According to DFT-PBEsol, scandium aluminate (ScAlO3) (space group R3c, No. 161) (-1.2% axial strain in the [0001] direction) has a lattice constant a of 5.081 Å, a lattice constant c of 12.98 Å, a density of 4.116 g/cm³, a mean distance to the nearest neighbour of 1.911 Å, a shortest distance from Sc to its first shell of neighbours of 2.057 Å and a longest distance from Sc to its first shell of neighbours of 2.200 Å. Experimentally, unstrained ScAlO3 (perovskite, Pnma) has a density of 4.28 g/cm³.
According to DFT-PBE, TaNb3C4 (space group Cmmm) has a lattice constant a of 6.336 Å, a lattice constant b of 8.966 Å, a lattice constant c of 3.170 Å, a density of 9.364 g/cm³, a mean distance to the nearest neighbour of 2.236 Å and a shortest distance from C to its first shell of neighbours of 2.231 Å.
At the DFT-PBE level, YV5Al7 (space group Imm2, No. 44) shows a lattice constant a of 5.288 Å, a lattice constant b of 8.851 Å and a lattice constant c of 9.121 Å.
According to PBE+D3(BJ), Sn3SSe5 (space group P3m1, No. 156) ((0001) biaxial strain, ε = -1%) has a lattice constant a of 3.774 Å, a lattice constant c of 18.11 Å, a density of 5.819 g/cm³, a mean distance to the nearest neighbour of 2.691 Å, a shortest distance from Se to its first shell of neighbours of 2.708 Å and a longest distance from Se to its first shell of neighbours of 2.714 Å.
At the DFT-PBE level, Ga3PAs2 (space group P3m1, No. 156) ((0001) biaxial strain, ε = +0.5%) shows a lattice constant a of 4.025 Å, a lattice constant c of 9.790 Å, a density of 4.714 g/cm³, a mean distance to the nearest neighbour of 2.439 Å, a shortest distance from P to its first shell of neighbours of 2.389 Å and a longest distance from P to its first shell of neighbours of 2.441 Å.
At the DFT-PBE level, tantalum(V) oxide (Ta2O5) (space group Pmmn, No. 59) (at a pressure of 3 GPa) shows a lattice constant a of 3.852 Å, a lattice constant b of 13.08 Å, a lattice constant c of 3.877 Å, a density of 7.511 g/cm³, a mean distance to the nearest neighbour of 1.939 Å and a longest distance from Ta to its first shell of neighbours of 2.215 Å. In the lab, Ta2O5 (phase not stated) at ambient pressure shows a density of 8.2 g/cm³ (given as specific gravity).
At the DFT-PBEsol level, PtHgO2 (space group P21/c, No. 14) (-2% axial strain in the [010] direction) shows a lattice constant a of 5.072 Å, a lattice constant b of 4.374 Å, a lattice constant c of 5.440 Å, a density of 11.99 g/cm³, a mean distance to the nearest neighbour of 2.029 Å and a shortest distance from O to its first shell of neighbours of 1.993 Å.
At the DFT-PBE level, B3Al2Sb5 (space group I-4m2, No. 119) ((001) biaxial strain, ε = -1%) shows a lattice constant a of 3.926 Å, a lattice constant c of 29.21 Å, a density of 5.127 g/cm³, a mean distance to the nearest neighbour of 2.398 Å, a shortest distance from Al to its first shell of neighbours of 2.617 Å and a longest distance from Al to its first shell of neighbours of 2.617 Å.
At the DFT-PBEsol level, Fe2Ni3Zn (space group P4/mmm, No. 123) shows a lattice constant a of 2.519 Å, a lattice constant c of 20.82 Å, a density of 8.878 g/cm³ and a mean distance to the nearest neighbour of 2.478 Å.
According to DFT-PBEsol, W3Mo2Si10 (space group C2/m) has a lattice constant a of 8.449 Å, a lattice constant b of 3.199 Å, a lattice constant c of 15.00 Å, a density of 8.498 g/cm³, a mean distance to the nearest neighbour of 2.590 Å and a β of the conventional cell of 99.16 °.
At the DFT-r2SCAN level, Ca5Ga2As6 (space group Pbam, No. 55) shows a lattice constant a of 11.39 Å, a lattice constant b of 13.18 Å, a lattice constant c of 4.153 Å, a density of 4.206 g/cm³, a mean distance to the nearest neighbour of 2.687 Å and a shortest distance from Ga to its first shell of neighbours of 2.473 Å. In the lab, it shows a = 11.357, b = 13.224, c = 4.138 Å (diffraction, on the paper's own axes) and a density of 4.11 g/cm³ (orthorhombic, directly measured).
According to DFT-PBE, CuGaW2O8 (space group P2, No. 3) ((001) biaxial strain, ε = -3%) has a lattice constant a of 4.528 Å, a lattice constant b of 5.556 Å, a lattice constant c of 5.118 Å, a density of 8.111 g/cm³, a mean distance to the nearest neighbour of 1.891 Å and a shortest distance from O to its first shell of neighbours of 1.819 Å.
According to DFT-PBE, Nb2MnSi6 (space group C222) (+2% biaxial strain in the (001) plane) has a lattice constant a of 4.725 Å, a lattice constant b of 8.383 Å, a lattice constant c of 6.475 Å, a density of 5.299 g/cm³, a mean distance to the nearest neighbour of 2.521 Å and a shortest distance from Nb to its first shell of neighbours of 2.562 Å.
At the DFT-PBEsol level, HfTiNbN3 (space group Imm2, No. 44) shows a lattice constant a of 3.086 Å, a lattice constant b of 4.358 Å, a lattice constant c of 9.320 Å, a density of 9.574 g/cm³, a mean distance to the nearest neighbour of 2.156 Å and a shortest distance from Hf to its first shell of neighbours of 2.168 Å.
At the DFT-PBE level, Co2Pd (space group P-3m1, No. 164) (-0.75% axial strain in the [0001] direction) shows a lattice constant a of 2.634 Å, a lattice constant c of 6.254 Å, a density of 9.913 g/cm³, a mean distance to the nearest neighbour of 2.491 Å, a shortest distance from Pd to its first shell of neighbours of 2.634 Å and a longest distance from Pd to its first shell of neighbours of 2.663 Å.
At the DFT-PBE level, Ti3NbB4 (space group Pm) (-3.6% biaxial strain in the (010) plane) shows a lattice constant a of 4.447 Å, a lattice constant b of 3.117 Å, a lattice constant c of 5.917 Å, a density of 5.664 g/cm³, a mean distance to the nearest neighbour of 2.077 Å and a shortest distance from Nb to its first shell of neighbours of 2.330 Å.
At the DFT-PBEsol level, ordered In0.5Al0.5Sb (space group P-4m2, No. 115) shows a lattice constant a of 4.484 Å, a lattice constant c of 6.332 Å, a density of 5.025 g/cm³, a mean distance to the nearest neighbour of 2.716 Å, a shortest distance from Al to its first shell of neighbours of 2.687 Å and a longest distance from Al to its first shell of neighbours of 2.687 Å.
At the DFT-r2SCAN level, ordered Ta0.5Nb0.5P (space group Imm2, No. 44) ((001) biaxial strain, ε = +1.5%) shows a lattice constant a of 3.376 Å, a lattice constant b of 3.381 Å, a lattice constant c of 33.88 Å, a density of 8.653 g/cm³, a mean distance to the nearest neighbour of 2.539 Å and a shortest distance from Nb to its first shell of neighbours of 2.543 Å.
At the DFT-PBEsol level, ordered Hf0.5Ti0.5O2 (space group R-3m, No. 166) shows a lattice constant a of 3.491 Å, a lattice constant c of 16.79 Å, a density of 8.162 g/cm³ and a mean distance to the nearest neighbour of 2.088 Å. Experimentally, Hf0.5Ti0.5O2 (Pbcn) has a density of 7.21 g/cm³.
At the DFT-PBE level, Sn3GeSi2N8 (space group Pm) shows a lattice constant a of 8.318 Å, a lattice constant b of 3.204 Å, a lattice constant c of 8.349 Å, a density of 5.121 g/cm³, a mean distance to the nearest neighbour of 1.855 Å and a β of the conventional cell of 119.5 °.
According to DFT-PBEsol, WMoIrO9 (space group P4mm, No. 99) (at a pressure of 6 GPa) has a lattice constant a of 3.740 Å, a lattice constant c of 11.22 Å, a density of 6.518 g/cm³, a mean distance to the nearest neighbour of 1.868 Å, a shortest distance from O to its first shell of neighbours of 1.861 Å and a longest distance from O to its first shell of neighbours of 1.880 Å.
At the DFT-PBEsol level, Si2GeO6 (space group C2) (-2% biaxial strain in the (001) plane) shows a lattice constant a of 8.483 Å, a lattice constant b of 4.823 Å, a lattice constant c of 5.564 Å, a density of 3.280 g/cm³, a mean distance to the nearest neighbour of 1.649 Å and a shortest distance from Ge to its first shell of neighbours of 1.756 Å.
At the DFT-r2SCAN level, Ni6In2BiSb (space group Pmm2, No. 25) ((100) biaxial strain, ε = +0.5%) shows a lattice constant a of 4.177 Å, a lattice constant b of 5.189 Å, a lattice constant c of 7.338 Å, a density of 9.529 g/cm³, a mean distance to the nearest neighbour of 2.509 Å and a shortest distance from Sb to its first shell of neighbours of 2.382 Å.
According to DFT-PBEsol, ordered Sn0.5Si0.5O2 (space group P21/c, No. 14) has a lattice constant a of 5.277 Å, a lattice constant b of 4.550 Å, a lattice constant c of 5.287 Å, a density of 5.925 g/cm³, a mean distance to the nearest neighbour of 1.822 Å and a β of the conventional cell of 111.5 °.